SnS3 in P4/nmm / r2SCAN / mean atomic volume 22.0 Å³ per atom
KNbSe2 in P63/mmc / MACE-MPA-0 (machine-learned potential) / mean atomic volume 23.0 Å³ per atom; vs experiment: volume 22.34 Å³/atom (diffraction)